Calculated properties

[r2SCAN] Sc4AlN5 (Immm), +4.5% biaxial strain in the (001) plane: volume = 11.6 Å³/atom
[SCAN] C14 Be₂Fe (P6₃/mmc): density of states within about 0.4 eV of the Fermi level = 0.267 states/eV per atom, spin polarisation near the Fermi level = -3.73 %, largest spin moment on one atom = 2.315 μB
[PBEsol] tetragonal Cu₂InGaS₄ (I4̄): theoretical band gap = 0.43 eV
[CHGNet 0.3.0 (machine-learned potential)] B2 TaRu (Pm-3m): volume = 16.1 Å³/atom; vs lab value: volume 16.19 Å³/atom (diffraction)
[PBEsol] rhombohedral Cd₂Hg₃S₃Se₂ (R3m): volume = 26.6 Å³/atom
[r2SCAN] stannite Cu₂HgSnSe₄, +4.5% uniaxial strain along [001]: energy relative to the unstrained cell = 5.648 meV/atom, uniaxial stress, positive in tension = 1.727 GPa
[HSEsol] hexagonal ordered W₀.₇₅Mo₀.₂₅Te₂ (P6̄m2): theoretical smallest direct gap = 1.245 eV
[PET-MAD-S 1.6 (machine-learned potential)] monoclinic HfZrTa₂O₈ (Pm), -4.5% uniaxial strain along [100]: volume = 11.0 Å³/atom
[rev-vdW-DF2] orthorhombic Sn₆S₅Se (Amm2), -2% biaxial strain in the (001) plane: lattice constant a = 12.16 Å, lattice constant b = 4.032 Å, lattice constant c = 11.69 Å, density = 5.514 g/cm³, mean distance to the nearest neighbour = 2.646 Å, shortest distance from Sn to its first shell of neighbours = 2.621 Å
[PBEsol] orthorhombic ordered Ge₀.₅Si₀.₅O₂ (Cmmm), +3% biaxial strain in the (001) plane: lattice constant a = 6.244 Å, lattice constant b = 6.313 Å, lattice constant c = 2.742 Å, density = 5.061 g/cm³, mean distance to the nearest neighbour = 1.823 Å, shortest distance from O to its first shell of neighbours = 1.791 Å
[r2SCAN] trigonal ordered Sn₀.₁₂₅Si₀.₈₇₅C (P3m1): hole mass (harmonic mean over directions) = 0.597 m_e
[PET-OMat-S (machine-learned potential)] tetragonal KCdSb (P4/nmm): lowest optical phonon at the zone centre (negative if imaginary) = 42.02 cm⁻¹
[PBE] tetragonal Fe₂Pd₃ (I4/mmm): density = 9.900 g/cm³, mean distance to the nearest neighbour = 2.608 Å, lattice constant a = 3.174 Å, lattice constant c = 14.35 Å, mean distance from the Pd site to its first shell of neighbours = 2.813 Å
[PET-OMat-S (machine-learned potential)] rhombohedral TiWVC₂ (R3m): elastic constant C44 = 116.2 GPa, Poisson's ratio (Hill average) = 0.269, longitudinal speed of sound in a polycrystal = 6.747 km/s, transverse speed of sound in a polycrystal = 3.793 km/s, elastic Debye temperature = 561.2 K
[PET-OMat-S (machine-learned potential)] W2ReO9 (Cmmm): volume = 14.2 Å³/atom
[PBE] WTeSe₆, ultrathin sheet: density of states within about 0.2 eV of the Fermi level = 0.606 states/eV per atom
[PBE] TaVO5 (I4mm): volume = 17.1 Å³/atom; vs lab value: TaVO5 (Pnma): volume 16.19 Å³/atom (diffraction)
[PBE] orthorhombic W₂MoO₉ (Cmmm), at 7.5 GPa: volume = 14.7 Å³/atom
[PET-OMat-S (machine-learned potential)] LaCu2 (P6/mmm), at 1 GPa: volume = 20.4 Å³/atom; vs lab value: LaCu2 (P6/mmm) at ambient pressure: volume 20.76 Å³/atom (diffraction)
[PBEsol] orthorhombic SnPb₃S₄ (Cmmm), at 4 GPa: lowest optical phonon at the zone centre (negative if imaginary) = 42.16 cm⁻¹
[MACE-MPA-0 (machine-learned potential)] MgZn3Se4 (Pm): shear modulus (Hill average) = 21.71 GPa, Young's modulus (Hill average) = 57.26 GPa, Poisson's ratio (Hill average) = 0.319, longitudinal speed of sound in a polycrystal = 4.252 km/s, transverse speed of sound in a polycrystal = 2.192 km/s, elastic Debye temperature = 251.1 K
[PBEsol] orthorhombic Hf₃Zr₂CN₄ (Immm), +1.2% biaxial strain in the (001) plane: volume = 11.9 Å³/atom
[r2SCAN] YSc2In2N5 (Imm2): theoretical band gap = 1.61 eV
[SevenNet-l3i5 (machine-learned potential)] trigonal Hf₂NbO₆ (P3̄m1): lowest optical phonon at the zone centre (negative if imaginary) = 72.39 cm⁻¹
[PET-OMAD-S (machine-learned potential)] hexagonal YAlO3 (P63/mmc): volume = 11.7 Å³/atom; vs lab value: volume 12.34 Å³/atom (diffraction)
[PBEsol] cubic Ba₂TiSnO₆ (Fm3̄m): density = 6.703 g/cm³, mean distance to the nearest neighbour = 2.162 Å, lattice constant a = 8.105 Å, mean distance from the Ti site to its 6 nearest neighbours = 1.973 Å
[PBEsol] In3AlO6 (R3): lattice constant a = 5.337 Å, lattice constant c = 14.07 Å, density = 6.710 g/cm³, mean distance to the nearest neighbour = 1.996 Å
[SCAN] MoAlB MAB phase, at 5 GPa: density of states within about 0.2 eV of the Fermi level = 0.208 states/eV per atom
[LDA] orthorhombic lithium orthophosphate (Pnma): energy of formation = -2.66 eV/atom; vs lab value: Li3PO4 (Pmn21): formation enthalpy -2096 kJ/mol (powder, 298.15 K, evaluated thermochemical data)
[PBE] cubic scandium monophosphide (Fm3̄m), on the lattice of PrP: density of states within about 0.2 eV of the Fermi level = 0.112 states/eV per atom, shear modulus (Hill average) = 23.03 GPa, Young's modulus (Hill average) = 51.63 GPa, elastic constant C11 = 34.38 GPa, elastic constant C12 = 16.84 GPa, elastic constant C44 = 42.96 GPa
[PET-MAD-S 1.6 (machine-learned potential)] cubic caesium germanium iodide: energy of formation = -1.07 eV/atom
[PBEsol] BaIn2Al2 (Imm2), +3.6% biaxial strain in the (001) plane: volume = 26.8 Å³/atom